First-principles data

Task: estimate the PBEsol result for cobalt monoboride (I4_1/amd, no. 141) ((001)-plane biaxial strain: +0.5%).
Answer: mean atomic volume 7.6 Å3/atom
Experimentally, unstrained CoB (Pnma) has a volume of 7.86 Å³/atom (diffraction).

Q: What does AM05 give for ordered MnSi0.5Ge0.5 (P2_1, no. 4) (remark: doubtful: it includes the strain energy of another functional's geometry)?
A: The ΔEf is -0.36 eV per atom.

Task: estimate the r2SCAN result for ordered ZnS0.75Te0.125Se0.125 (Pm, no. 6).
Answer: density 4.562 g/cm3, ⟨dNN⟩ 2.353 Å, unit-cell parameter a 6.753 Å, length of lattice vector b 3.898 Å, c-axis lattice parameter 12.95 Å and lattice angle β of the conventional cell 100.0 degrees

Q: What does HSE06 give for VPtSe4 (vanadium platinum selenide) (C2/m, no. 12)?
A: The maximum local spin moment is 1.779 μB.

Task: estimate the r2SCAN result for the Mg-Pt-Au compound MgPtAu6 (I4/mmm, no. 139).
Answer: C33 167.1 GPa, C44 27.32 GPa, Poisson's ratio (Voigt–Reuss–Hill average) 0.423, longitudinal sound velocity vl (polycrystalline) 3.271 km/s, polycrystalline shear wave velocity 1.197 km/s and θD from elastic constants 157.1 K

Q: What does r2SCAN+rVV10 give for Ag2TcF6 (silver technetium fluoride) (P-3m1, no. 164) (in the Na2TcF6 lattice) (remark: doubtful: the average over energy may be far from the value at the Fermi level itself, and can even change the other way)?
A: The DOS near EF (about ±0.2 eV) is 1.616 states/eV per atom.

Q: What does r2SCAN give for the Lu-Pd-Al compound LuPdAl (Pnma, no. 62) (-1.5% axial strain in the [001] direction)?
A: The unit-cell parameter a is 6.788 Å, the length of lattice vector b is 4.393 Å, the c-axis lattice parameter is 7.556 Å, the density is 9.091 g/cm3, the ⟨dNN⟩ is 2.641 Å and the shortest Pd–neighbor distance in the first coordination shell is 2.565 Å.

Task: estimate the r2SCAN+D3(BJ) result for WSSe (Pm, no. 6) (+2.25% axial strain in the [001] direction).
Answer: directionally averaged hole effective mass (harmonic mean) 0.801 m_0

Q: What does r2SCAN give for the Ta-Ir-Al compound Ta2IrAl3 (P6_3/mmc, no. 194)?
A: The DOS near EF (about ±0.4 eV) is 0.491 states/eV per atom.

Task: estimate the PBEsol result for BaHg2BiSb (P21/m).
Answer: DOS near EF (about ±0.2 eV) 0.372 states/eV per atom

Q: What does LDA give for Ti4MoGeSi2 (Imm2) (-1.2% biaxial strain in the (001) plane)?
A: The DOS near EF (about ±0.2 eV) is 0.656 states/eV per atom.

Q: What does r2SCAN give for ordered Mg0.25Cd0.25Zn0.5O (Cmmm, no. 65)?
A: The mean atomic volume is 10.5 Å3/atom.

Task: estimate the SevenNet-l3i5 (machine-learned potential) result for Ta3CrAl2C2 (P3m1) (remark: without LO-TO splitting).
Answer: highest Γ-point phonon frequency 642 1/cm

Q: What does r2SCAN+D3(BJ) give for C4HN5 (P21/c) (+0.8% biaxial strain in the (010) plane)?
A: The CBM effective mass is 2.61 m_0.

Task: estimate the PBEsol result for HfZr2Pt4Ge2Si2 (Immm, no. 71).
Answer: bulk elastic modulus 194 GPa

Q: What does LDA give for In2SeS (P-3m1)?
A: The softest optical mode frequency at q = 0 (negative if unstable) is 20.33 1/cm.